formula	symmetry	case	method	remark	result	experimental value
CrZr23N12	Pmm2, orthorhombic	-	r²SCAN	-	total magnetic moment per atom 0.00 μB per atom	-
SrCaN	R3m, rhombohedral	neutral N vacancy (V_N)	r²SCAN	-	net moment change per monovacancy (ΔM_vac) 0.00 μB	-
Hg5Tl7	C2/m	-	r2SCAN+rVV10	-	K_0 36 GPa	-
SrRuO4	I41/a, tetragonal	-	r²SCAN	-	equilibrium crystal shape (ECS) elongation 1; degree of flatness of the equilibrium particle shape 1.34; percentage area of the main crystallographic form in the equilibrium habit 54 %; Wulff-shape surface energy Σγ_hkl A_hkl/ΣA_hkl 0.539 J/m²; E_form (5 nm NP) -1.745 eV/atom; particle sphericity from the Wulff construction 0.90	-
Al2Te5	I4/m, tetragonal	-	HSE06	-	computed E_g^dir 2.01 eV; computed SOC-corrected band gap 1.58 eV	-
NiAsSe3	C2/m, monoclinic	-	r2SCAN+rVV10	-	exfoliation energy 19.1 meV Å⁻²; exfoliation energy excluding the vdW contribution 3.93 meV Å⁻²	-
WZnAl2	P4/nmm	-	GGA-PBEsol	-	V/N 14.5 A^3/atom	-
sodium selenate (Na2SeO4)	Fddd, orthorhombic	-	r2SCAN+rVV10	-	V/N 13.5 A^3/atom	volume = 13.94 Å³/atom (diffraction)
Ti2S	Pnnm, orthorhombic	B at an interstitial site (B_i)	r²SCAN	-	binding energy E_b of one inserted B atom 0.81 eV; relaxation volume Ω_rel of an interstitial boron atom 7.3 Å³; change in total magnetization of the cell upon insertion of one B atom 0.00 μB	-
SnIrO4	P21/c, monoclinic	-	r²SCAN	-	K_0 239 GPa	-
Sr23MgSn4O32	Cmmm, orthorhombic	NSP calculation	r2SCANh	-	density ρ 4.93 g/cc	-
RbCrUO6	P21/c, monoclinic	-	r2SCAN+U	-	max. atomic moment 0.80 μB; saturation magnetization 0.00 T; magnetic energy difference ΔE = E_other − E_FM (lowest-energy other order) -2 meV per magnetic atom	-
MgS	F-43m	-	r2SCAN, without spin-orbit coupling, over all directions	-	effective mass of electrons 0.28 mₑ	-
CaMgSi2N4	I-4, tetragonal	-	r²SCAN	-	total magnetic moment per atom 0.00 μB per atom	-
Ba7Ru4O15Br2	R-3m	-	r²SCAN	the magnetic order is undecided	total magnetic moment per atom 0.07 μB per atom	-
Lu7Ni2Te2	Imm2, orthorhombic	(031) surface	r²SCAN	-	surface formation energy 1.02 J/m²	-
ZrMoN	P4/nmm, tetragonal	Zn at an interstitial site (Zn_i)	r²SCAN	with one N atom pushed out of its site, with the framework broken	binding energy E_b of one inserted Zn atom -6.24 eV	-
ZrTa2Se6	C2/m, monoclinic	-	r2SCAN+D4	-	enthalpy of formation -1.11 eV/atom	-
MgHg4O5	I-4m2, tetragonal	(116) surface	r2SCAN+rVV10	-	surface formation energy 0.67 J/m²	-
Ir8As23S	Pm, monoclinic	-	r²SCAN	-	shear modulus G 94 GPa; Young modulus 230 GPa	-
wadeite-type Rb2SnSi3O9	-	-	the Bethe-Salpeter equation (on r2SCAN's bands)	-	S_1 exciton binding energy (BSE) 1.043 eV; energy of the first bright exciton relative to the lowest singlet exciton 223 meV; energy difference ΔE between the first non-dark singlet state and the lowest singlet state 223 meV; first bright exciton's total oscillator strength 0.28 per nm³; lowest bright exciton oscillator strength for optimally polarised light 0.8 per nm³; singlet–triplet energy gap ΔE_ST 289.2 meV	-
Mg3Te2Se	Cmc21, orthorhombic	-	HSE06	-	computed electronic band gap 3.31 eV	-
VNi15Al4	P4/mmm, tetragonal	-	r2SCAN, from the Fermi surface	-	⟨ω_p⟩ 2.44 eV	-
BiSbSe3	Pnma	V on Sb's site	the study of a defect in HSE06 (with r2SCAN+rVV10's lattice and size correction)	-	E_C − E_D (HSE06) 1.10 eV; E_A − E_VBM of the defect (HSE06) 0.79 eV; ionisation energy of the defect's deepest level with respect to the nearer band edge (HSE06) 0.65 eV	-